brannerite-type CdV2O6 in C2/m
functional: B3LYP
calculated direct band gap: 3.852 eV

AlY₃Te₆ in No. 148, at the lattice parameters of Sc₃AlTe₆
functional: HSEsol
calculated direct band gap: 1.527 eV

ZrAg₂MgSe₄ in No. 82
functional: M06-SX
calculated direct band gap: 3.434 eV
hole eff. mass (directional harmonic avg.): 1.073 m_0

lead scandium tantalate in No. 123
functional: BLYP
calculated direct band gap: 2.194 eV

zinc diphosphide in No. 33
functional: HLE17
calculated direct band gap: 2.519 eV
experiment: ZnP2 (P43212): smallest direct gap 2.46 eV (at an unstated temperature)

Bi₂Sb₄SeTe₈ in No. 8, (001) in-plane biaxial strain of +3.6%, no out-of-plane cell relaxation
functional: TPSSh
calculated direct band gap: 0.617 eV

As2Se3, sheet
functional: GLLB-SC
calculated direct band gap: 1.434 eV

LuKO₂ in No. 194, at a pressure of 5 GPa
functional: PBEsol0
calculated direct band gap: 6.310 eV

Al₂Ba₂O₅ in No. 123, at the lattice parameters of Ba₂Sc₂O₅
functional: DD-PBE0
calculated direct band gap: 3.290 eV

RbYbSe2 in R-3m, +1% biaxial strain in the (0001) plane
functional: HSE06 hybrid DFT
remark: 4f levels left out
calculated direct band gap: 3.669 eV
strain energy: 1.590 meV per atom

BiNa₂LaS₄ in No. 2, -2% strain applied along the [001] axis
functional: HSE06 hybrid DFT
calculated direct band gap: 3.418 eV

ordered Mg₀.₇₅Cd₀.₂₅F₂ in No. 65, +1.5% equibiaxial strain in (100)
functional: HSE06@PBE
calculated direct band gap: 7.435 eV

gurimite (barium orthovanadate), +0.5% strain applied along the [11̄00] axis
functional: HSE06 hybrid DFT
calculated direct band gap: 5.505 eV
median photon energy hν for optical transitions: 9.370 eV
experiment: unstrained Ba3V2O8 (R-3m): band gap 3.57 eV (powder, UV-vis diffuse reflectance)

Ga₂SrP₂ in No. 194
functional: HSE06 hybrid DFT
calculated direct band gap: 1.159 eV

GaGeS3 in P-31m
functional: HSE06+D3(BJ)
calculated direct band gap: 2.760 eV

Sr₂Ca₂SiGe in No. 115
functional: HSE06 hybrid DFT
calculated direct band gap: 0.869 eV